Calculated properties

PBE run on β-Ag2MoO4 finished: static dielectric constant = 13.1; vs experiment: static permittivity 8.08 (ceramic, microwave frequency, sintered at 450 °C)
r²SCAN0 run on tetragonal Fe2B [I4/mcm] finished: spin moment at the Fe site = 3.15 Bohr magnetons; vs experiment: ordered moment 1.9 μB (tetragonal CuAl2-type, for Fe)
r²SCAN+D3 run on CsCl-type CsI finished: highest Γ phonon frequency (with NAC) = 89.6 cm⁻¹, LO phonon frequency at Γ = 89.6 cm⁻¹; vs experiment: zone-centre LO phonon 85 cm⁻¹ (CsCl type, infrared reflectivity oscillator fit)
optB88-vdW run on alpha-O5V2 [Pmmn] finished: volume = 12.8 Å³/atom; vs experiment: volume 12.65 Å³/atom (diffraction)
RPBE run on scheelite-type CaMoO4 [I41/a] finished: static dielectric constant = 14.2; vs experiment: static permittivity 9.5 (ceramic, microwave frequency, sintered with Y2O3-Li2O aid)
PBE run on Sb2O3 [Fd-3m] finished: heat of formation = -1.28 eV atom⁻¹; vs experiment: formation enthalpy -344.3 kcal/mol for Sb4O6 (senarmontite, 298 K)
RPBE run on KOs2O6 [Fd-3m] finished: volume = 15.0 Å³/atom; vs experiment: volume 14.25 Å³/atom (diffraction)
r²SCAN+D3 run on B2CLuNi2 [I4/mmm] finished: heat of formation = -0.56 eV atom⁻¹